MACE-MPA-0 (machine-learned potential) predicts that Ba₂CdO₃ (C2/c) (remark: without LO-TO splitting) has a highest optical phonon frequency at Γ of 488 cm^-1.

Measurements on TaAs2 (C2/m) find a highest zone-centre phonon of 286 cm⁻¹ (by Raman scattering, on a single crystal). HSE06 predicts that tantalum diarsenide (P6₂22) (pressurized to 10 GPa) (remark: without LO-TO splitting) has a highest optical phonon frequency at Γ of 241 cm^-1.

GGA-PBEsol gives indium(I) bromide (Cmcm) (remark: without LO-TO splitting) a highest optical phonon frequency at Γ of 100 cm^-1.

GGA-PBEsol gives Cd₂SSe (I4₁/amd) (+1.5% biaxial strain parallel to (001)) (remark: without LO-TO splitting) a highest optical phonon frequency at Γ of 250 cm^-1.